First-principles data

TaNO in C2/m by HSE → calculated band gap E$_{g}$ 3.35 eV [lab value: band gap = 2.03 eV (powder, optical)]
zirconium(IV) nitride in R-3m by GW (G₀W₀@HSE06) → calculated band gap E$_{g}$ 1.78 eV [lab value: Zr3N4 (cubic Th3P4 type, I-43d): band gap = 1.6 eV (direct; spectroscopy combined with theory, soft X-ray spectroscopy)]
Cd$_{5}$STe$_{4}$ in I-4 by HISS → calculated band gap E$_{g}$ 1.92 eV
AlB$_{2}$N$_{3}$ in Cmc2$_{1}$ by AM05 → calculated band gap E$_{g}$ 4.22 eV
Fr$_{2}$RbBiH$_{2}$F$_{4}$ in I4/mmm by HSE → calculated band gap E$_{g}$ 3.11 eV
Ru5Pt in P-6m2 by HISS+SOC → calculated band gap E$_{g}$ 0.00 eV
cesium silver bismuth bromide in Fm-3m by HSEsol → calculated band gap E$_{g}$ 2.13 eV [lab value: band gap = 1.95 eV (double perovskite, diffuse reflectance)]
Ca-Ru-Zn compound Ca$_{2}$RuZn$_{6}$ in P-3m1 by optB88-vdW → calculated band gap E$_{g}$ 0.00 eV